sX-LDA run on V2O5 in C2/c, on the lattice of Ta2O5 finished: computed lowest direct bandgap = 2.738 eV [lab value: unstrained V2O5 (Pmmn): smallest direct gap 2.3 eV (powder, diffuse reflectance)]
DFT-PBEsol run on PtPd3Fe4 in I4/mmm, spins ferromagnetic finished: atomic volume = 13 Å3/atom
DFT-PBEsol run on Fe2WCSn in P4/mmm finished: net spin moment = 0.7 μ_B/atom
DFT-HSE06 run on CuAg3Se2 in R32, -0.5% biaxial strain in the (11-20) plane finished: atomic volume = 21 Å3/atom
rVV10 run on C8H4N2S2 in P21/c, at 4.5 GPa finished: CBM effective mass = 3.58 m_e
PBEsol+DMFT run on Cu2SrO3 in Pmmn, -2% uniaxial strain along [001] finished: maximum long-time d-shell magnetic moment in the paramagnetic phase = 0.793 μ_B, maximum equal-time d-shell moment = 0.920 μ_B
EAM (force field) run on Fe2Pt7 in P-31m finished: bulk modulus K = 268 GPa
DFT-r2SCAN run on BaMgIn3 in I-4m2 finished: computed E_g = 0.0 eV
HISS run on NiPdBa2Sb2 in P-6m2, -1.2% biaxial strain in the (0001) plane finished: atomic volume = 29 Å3/atom
r²SCAN+rVV10 run on CuSc2GeO5 in P3m1 finished: cell length a = 3.207 Å, c-axis lattice parameter = 11.98 Å, crystal density = 4.762 g/cm^3, average nearest-neighbour interatomic distance = 2.101 Å
DFT-r2SCAN run on MnP-type PdSi in Pnma, +2.25% uniaxial strain along [010] finished: atomic volume = 15 Å3/atom [lab value: unstrained PdSi (Pnma): volume 14.65 Å³/atom (diffraction)]
r²SCAN-L run on Ag3GeS4 in Pmn21, +2% uniaxial strain along [001] finished: DOS within ~0.4 eV of E_F = 0.615 states/eV per atom
SevenNet-0 (machine-learned potential) run on Sn3WS5Se3 in Cm (remark: without LO-TO splitting) finished: ω_max(Γ) = 291 cm^-1
DFT-HSE06 run on ordered In0.875Ga0.125P0.25As0.75 in Pmm2, -1% biaxial strain in the (001) plane finished: computed E_g = 0.7 eV
GW (G₀W₀@HSE06) run on LaSH in P-6m2 finished: computed E_g = 3.4 eV
HSE12s run on CrRh2 in I4/mmm finished: atomic volume = 13 Å3/atom